Cs2In2(Te4O10)(TeO3)2 in P-1, no. 2
functional: AM05
calculated Eg (direct): 3.09 eV

BaHgSe2 in Pmc2_1, no. 26, on the r2SCAN+rVV10 structure
functional: LC-ωPBE
calculated Eg (direct): 5.88 eV
lab value: band gap = 1.56 eV (optical diffuse reflectance spectroscopy)